DFT results

Ag3Pd (Pm-3m, no. 221) by EAM (force field) -> bulk modulus 112 GPa
Cu2NF (P-4m2, no. 115), neutral copper vacancy, 32-atom cell by LDA -> density of states within about 0.4 eV of the Fermi level 0.381 states/eV per atom
RhSi (P21/c), (010) surface, 4.6 Å film by PET-OMAD-S (machine-learned potential) -> surface energy 1.84 J/m²
TiSnS2Se2 (C2/m), sheet, 1 layer by PBE+D3(BJ) -> density of states within about 0.2 eV of the Fermi level 0.215 states/eV per atom
GeSiO4 (P21), (001) surface, 14.1 Å film by HSE06@PBE -> electron affinity 4.68 eV
(0001)-oriented Ti3Pb surface (P63/mmc, no. 194), 4.7 Å film by EAM (force field) -> surface energy 0.79 J/m²
hexagonal WSi2 (P6222), neutral W vacancy, 27-atom cell, W-rich by PBEsol (remark: doubtful: it includes the strain energy of another functional's geometry) -> defect formation energy 2.29 eV
Pt6Ge2Si (P-6, no. 174) by PET-OMAD-S (machine-learned potential) -> shear modulus (Hill average) 34.16 GPa, Young's modulus (Hill average) 97.11 GPa, elastic constant C11 247.3 GPa, elastic constant C12 203.7 GPa, elastic constant C13 192.5 GPa, elastic constant C33 207.1 GPa
NaSnN (P63mc), (11-20) surface, 6.6 Å film by r2SCAN+D3(BJ) -> ionization potential 3.51 eV
TaWS2Se2 (P3m1, no. 156), arsenic substitutional on selenium (next to 3 Ta), 25% As by PBE+D3(BJ) -> density of states within about 0.4 eV of the Fermi level 0.393 states/eV per atom
Zr3Ta2C5 (C2/m, no. 12), tungsten substitutional on zirconium (site 2 of 2), 1 in 9 by r2SCAN+SOC (remark: doubtful: it includes the strain energy of another functional's geometry) -> substitution energy 2.83 eV
NbMoS4 (Cm) by revPBE (remark: doubtful: it includes the strain energy of another functional's geometry) -> energy of formation -0.84 eV per atom
ScInO3 (R3c, no. 161) by r2SCAN -> mean electron mass 0.40 electron masses
Nb2O5 (Pmmn), (010) surface, 12.9 Å film by PBEsol -> surface energy 0.72 J/m²
Nb6AlIn (Pm-3, no. 200) by PBE -> density of states within about 0.4 eV of the Fermi level 1.298 states/eV per atom, highest zone-centre vibration of the computed cell 265.9 cm⁻¹
(0 1 0)-oriented HfMoO5 surface (Cm, no. 8), 9.6 Å film by HSE06@PBE (remark: doubtful: the cells may differ in a second way, such as a distortion that only some of them made, so their differences needn't come from the stated change) -> calculated band gap 3.27 eV
(0 1 0)-oriented GeSiP2 surface (Cm, no. 8), 3.5 Å film by BLYP (remark: doubtful: it includes the strain energy of another functional's geometry) -> surface energy 0.01 J/m²
Mn2P2S3Te3 (Cm, no. 8) by rev-vdW-DF2 -> energy of formation -0.17 eV per atom
Mn (Fm-3m, no. 225) by MEAM (force field) -> volume 12.5 Å³ per atom [lab value: Mn (I-43m): volume 12.20 Å³/atom (diffraction)]
BP (R3m, no. 160), oxygen substitutional on phosphorus, 1 in 25 by rVV10 (remark: doubtful: the moment doesn't fit the electron count, so bands are partly filled on this k-mesh) -> net spin moment of the cell 0.751 μB, largest spin moment on one atom 0.020 μB
Si7Ge2C2Sn3 (Cm, no. 8) by PBE -> volume 20.3 Å³ per atom
delafossite AgInO2 by MACE-MPA-0 (machine-learned potential) -> volume 15.6 Å³ per atom [lab value: volume 14.63 Å³/atom (diffraction)]
(1 1 0)-oriented chalcopyrite CuAlS2 surface, 5.7 Å film by PBEsol -> electron affinity 4.58 eV
W3MoSe4Te4 (P3m1, no. 156) by PBE -> calculated gap between filled and empty levels 0.086 eV
TiNbAl6 (C2/m) by PBE -> density of states within about 0.4 eV of the Fermi level 0.318 states/eV per atom
PdPb2 (I4/mcm) by LDA -> energy of formation -0.20 eV per atom
rhombohedral CrCl3, two-dimensional structure, 2 layers by vdW-DF-cx -> net moment 0.75 μB per atom
TaMoN2 (P-3m1), (10-10) surface, 5.0 Å film by PBEsol -> work function 4.72 eV
WSSe (Pm, no. 6), neutral selenium vacancy (site 3 of 4), 24-atom cell, from the pure elements by PBE+D3(BJ) -> defect formation energy 3.03 eV
C14 ScMn2 (P63/mmc, no. 194) by RPBE (remark: doubtful: it includes the strain energy of another functional's geometry) -> energy of formation -0.06 eV per atom
Ga3AlN4 (Cm, no. 8), neutral gallium vacancy (site 3 of 6), 32-atom cell, from the pure elements by PBE -> defect formation energy 6.89 eV
HfSiO4 (Pmn21) by PBEsol -> lattice constant a 2.980 Å, lattice constant b 9.139 Å, lattice constant c 4.457 Å